Simulation summary

According to PBEsol, Y2GaAlN4 [P2/m] has an enthalpy of formation of -1.2 eV/atom.

According to LDA, ZrTiCo<sub>2</sub>Sb<sub>2</sub> [P-4m2, no. 115] (remark: doubtful) has an electron effective mass m* of 1.79 m₀.

At the GW (G₀W₀@PBE) level, ordered Sn<sub>0.5</sub>Si<sub>0.5</sub>C [P6<sub>3</sub>mc, no. 186] (under uniaxial strain of +1.5% in the [11-20] direction) shows a calculated E<sub>g</sub> of 2.0 eV.

At the PET-MAD-S 1.6 (machine-learned potential) level, Cu<sub>3</sub>PSb [P-6m2, no. 187] shows an enthalpy of formation of 0.2 eV/atom.

At the PET-MAD-S 1.6 (machine-learned potential) level, In2GaP3 [I-4m2] (-2% biaxial strain in the (110) plane) shows a strain energy of 5.801 meV atom⁻¹ and an average of the two in-plane principal stresses (tension taken as positive) of -2.037 GPa.

At the LDA level, ordered GeS<sub>0.8</sub>Se<sub>0.2</sub> [I4/mmm, no. 139] shows a calculated E<sub>g</sub> of 0.0 eV.

At the MACE-MPA-0+D3(BJ) (machine-learned potential) level, tetragonal SrTiO<sub>3</sub> [I4/mcm, no. 140] (under biaxial strain of -1% in the (001) plane) shows a strain energy of 2.376 meV atom⁻¹ and an average of the two in-plane principal stresses (tension taken as positive) of -3.200 GPa.

At the PBE level, MnZn3 [P4/mmm] (+0.75% biaxial strain in the (100) plane) shows a magnetic moment per atom of 0.0 μB/atom.

At the r2SCAN level, K<sub>3</sub>NaCu<sub>4</sub>Mo<sub>4</sub>N<sub>8</sub> [I-4m2, no. 119] (at 6 GPa) shows a density of states within about 0.4 eV of the Fermi energy of 0.480 states/eV per atom.

At the PBEsol level, Au<sub>3</sub>Ag<sub>2</sub>Cu<sub>2</sub>Al<sub>2</sub> [P3m1, no. 156] shows a calculated E<sub>g</sub> of 0.0 eV.

According to PBEsol, B2 NiAl [Pm-3m] has an elastic stiffness constant C<sub>44</sub> of 129.4 GPa, a Poisson's ratio (Hill) of 0.305, a polycrystalline P-wave velocity of 6.781 km/s, a shear sound speed (polycrystalline) of 3.592 km/s and a θ<sub>D</sub> from the mean sound velocity of 526.4 K. In the lab, NiAl (Pm-3m) shows a C44 of 112 GPa (B2, single crystal, 298 K) and a Poisson's ratio of 0.307.

At the SCAN level, CHfSiO<sub>6</sub> [P1, no. 1] (under biaxial strain of +1% in the (100) plane) shows a directional harmonic mean hole mass ⟨1/m<sub>h</sub>*⟩⁻¹ of 2.574 m₀.

According to vdW-DF, hcp In (remark: without LO-TO splitting) has a top zone-centre optical mode of 93 cm-1.

According to PBEsol, Pb<sub>2</sub>SnTiO<sub>6</sub> [P4/mmm, no. 123] (remark: doubtful) has an electron effective mass m* of 0.70 m₀.

According to LDA (VWN), ZrPtSe<sub>4</sub> [P-3m1, no. 164] (under uniaxial strain of -3% in the [11-20] direction) has a density of states within about 0.2 eV of the Fermi energy of 0.188 states/eV per atom.

At the PBE level, CdLaScO<sub>4</sub> [I4mm, no. 107] shows a calculated E<sub>g</sub> of 1.0 eV.